First-principles data

| Formula | Symmetry | expt. | Theory | ε_s |
|---|---|---|---|---|
| Ag2PdSnF8 | P-1 | - | r2SCAN meta-GGA | 6.3 |
| platinum pyrophosphate | P21/c | - | r2SCAN meta-GGA | 6.2 |
| Ag2S2Sr | I41/amd | - | r2SCAN meta-GGA | 12.1 |
| lithium manganese arsenate | Pnma | - | r2SCAN+U and HSE06 | 9.1 |
| In3Ru | P42/mnm | - | r2SCAN meta-GGA | 36.1 |
| yttrium fluoride | Pm-3m | YF3 (Pnma): static permittivity = 9.723 (along b, 295 K, polarized infrared reflectance) | r2SCAN meta-GGA | 6.0 |
| NaCN2H | Pbcm | - | r2SCAN meta-GGA | 5.8 |
| Dy2CdS4 | Fd-3m | - | r2SCAN and r2SCAN+rVV10 | 13.3 |
| BaO3Sn2 | C2/c | - | r2SCAN meta-GGA | 18.2 |
| potassium gadolinium tungstate | C2/c | - | r2SCAN and HSE06 | 12.7 |
| InSiSe3 | C2/m | - | r2SCAN and r2SCAN+rVV10 | 14.5 |
| atacamite-type Cd2ClH3O3 | - | - | r2SCAN meta-GGA | 6.4 |
| indium sulfide | Imm2 | In2S3 (β, I41/amd): static permittivity = 13.5 (300 K, n-type) | r2SCAN and r2SCAN+rVV10 | 11.8 |
| CuInSiTe4 | I-4 | - | r2SCAN and r2SCAN+rVV10 | 11.8 |
| O12Y4Zr3 | P-1 | - | r2SCAN meta-GGA | 18.9 |
| O5PW | Pna21 | - | r2SCAN+U and HSE06 | 11.6 |
| Ba3LuRu2O9 | P63/mmc | - | r2SCAN and HSE06 | 23.5 |
| lithium propionate | P21/c | - | r2SCAN and r2SCAN+rVV10 | 3.2 |
| ordered Ba0.25Sr0.5Ca0.25Te | P2/m | - | r2SCAN and r2SCAN+rVV10 | 11.4 |
| HoWO4Cl | C2/m | - | r2SCAN meta-GGA | 8.6 |
| YMgCuP2 | P3m1 | - | r2SCAN meta-GGA | 20.8 |
| cesium uranyl bromide | P21/c | - | r2SCAN and r2SCAN+rVV10 | 5.8 |
| AsCa2PZn | Cmc21 | - | r2SCAN meta-GGA | 16.1 |
| BaBi2O4 | C2/m | - | r2SCAN and r2SCAN+rVV10 | 19.5 |